Simulation summary

- TiNiGe2 (Pmn21, #31), uniaxially strained by -0.75% along [100]: SevenNet-0 (machine-learned potential) (remark: doubtful: it relaxed to a cell whose proportions differ from the given one's by over 8%) average volume per atom 15 Å3/atom
- SnZnO2 (P-4m2, #115): r2SCAN average volume per atom 15 Å3/atom
- hexagonal tungsten mononitride (P-6m2, #187), (0001) in-plane biaxial strain of +3%: WC average volume per atom 11 Å3/atom [experiment: unstrained WN (P-6m2): volume = 10.23 Å³/atom (diffraction)]
- GaAlNAs (Pmc21, #26): PBEsol average volume per atom 16 Å3/atom
- vacancy-ordered double perovskite cesium tin(IV) iodide, uniaxially strained by -2% along [001]: PBEsol average volume per atom 43 Å3/atom [experiment: unstrained Cs2SnI6 (Fm-3m): volume = 43.67 Å³/atom (293 K, diffraction)]
- LuNbZr2H6 (Amm2), at 1.5 GPa: rVV10 average volume per atom 11 Å3/atom